DFT results

- AlN in P-6m2: DFT (PBEsol) (remark: doubtful: the gap is so narrow that the bands may be crossed or inverted) theoretical smallest direct gap 1.492 eV [experiment: AlN (F-43m): smallest direct gap 5.93 eV (film, spectroscopic ellipsometry)]
- ordered ZnSe₀.₅S₀.₅ in P3m1, no. 156, +2% strain along [112̄0], no Poisson relaxation: hybrid DFT (HSE06) theoretical smallest direct gap 2.612 eV
- MgZn2O3 in Imm2, at 20 GPa: PBE+D3 theoretical smallest direct gap 1.772 eV [experiment: MgZn2O3 (alloy, P63mc): band gap 3.99 eV (film, optical transmission)]
- Sn2SiGeO8 in Immm, -2.25% biaxial strain in the (001) plane, other dimensions held: DFT (PBE) theoretical smallest direct gap 1.901 eV
- β-germanium nitride in P6₃/m, no. 176: HSE06@PBE theoretical smallest direct gap 3.264 eV
- zirconium dioxide in P4₂/nmc, no. 137, +0.8% uniaxial strain parallel to [100]: HSE06@PBE theoretical smallest direct gap 6.154 eV [experiment: ZrO2 (tetragonal, P42/nmc): smallest direct gap 5.87 eV (film, nanostructure, 5 nm layers in Al2O3 nanolaminate, Al2O3 absorption subtracted, optical transmission and reflection)]
- PF4I in P4/nmm: DFT-LDA theoretical smallest direct gap 1.988 eV
- GeSi4C5 in I-4m2: hybrid DFT (HSE06) theoretical smallest direct gap 2.490 eV